{"compound": "WMoO6", "system": "sheet, -2% biaxial strain in its plane", "method": "r2SCAN", "computed band gap [eV]": 0.2}
{"compound": "Y3Si6N11", "space_group": "P4bm", "system": "+1% biaxial strain in the (001) plane, other dimensions held", "method": "MACE-MPA-0 (machine-learned potential)", "energy relative to the unstrained cell [meV/atom]": 2.820, "mean in-plane stress, positive in tension [GPa]": 3.667}
{"compound": "eta-Sn4Au", "space_group": "Ccce", "method": "PBE", "longest distance from Sn to its first shell of neighbours [Å]": 3.103}
{"compound": "WS2", "system": "sheet, +0.8% uniaxial strain in its plane, at right angles to a shortest lattice vector", "method": "PBEsol", "ionization energy [eV]": 5.7}
{"compound": "HfTi2CN2", "space_group": "P3m1", "method": "SevenNet-l3i5 (machine-learned potential)", "volume [Å³/atom]": 11}
{"compound": "MnCdPI", "space_group": "Cm", "system": "-1% biaxial strain in the (001) plane", "method": "PBEsol", "remark": "doubtful", "density of states within about 0.4 eV of the Fermi level [states/eV per atom]": 0.398}
{"compound": "ordered Sn0.5Ge0.5", "space_group": "P6_3mc", "system": "+1.2% biaxial strain in the (11-20) plane", "method": "PET-OMAD-S (machine-learned potential)", "lowest optical phonon at the zone centre (negative if imaginary) [cm⁻¹]": 35.53}
{"compound": "B27 FeB", "method": "revPBE", "density of states within about 0.2 eV of the Fermi level [states/eV per atom]": 0.797, "spin polarisation near the Fermi level [%]": -61.65, "largest spin moment on one atom [μB]": 1.277, "expt.": "ordered moment 1.1 μB (for Fe, 4 K, magnetisation)"}
{"compound": "Ga2AlP3", "space_group": "I-4m2", "system": "+1.5% biaxial strain in the (001) plane", "method": "HSE06@PBE", "computed smallest direct gap [eV]": 2.259}
{"compound": "Sr2Mg9Gd2Au7 intermetallic", "space_group": "P-4m2", "method": "PBE+U", "formation energy [eV/atom]": -0.5}
{"compound": "BN", "system": "2D sheet", "method": "HSE06", "ionization energy [eV]": 6.6}
{"compound": "InB5N4As2", "space_group": "Cm", "method": "rev-vdW-DF2", "remark": "doubtful: the cell's symmetry or starting geometry may have kept it from a lower structure", "density of states within about 0.4 eV of the Fermi level [states/eV per atom]": 0.095}
{"compound": "alpha-NaS", "system": "at 2 GPa", "method": "GLLB-SC", "computed smallest direct gap [eV]": 2.860}
{"compound": "barium tin bromide BaSnBr4", "space_group": "P4/nmm", "system": "on the lattice of PbSnBr4", "method": "HSE06@PBE", "computed smallest direct gap [eV]": 3.558}
{"compound": "antifluorite Rb2Se", "space_group": "Fm-3m", "system": "at 2 GPa", "method": "PBEsol", "computed band gap [eV]": 2.0}
{"compound": "tin zinc oxide Sn7ZnO8", "space_group": "Pmm2", "method": "LDA", "mean electron effective mass [m_e]": 0.38}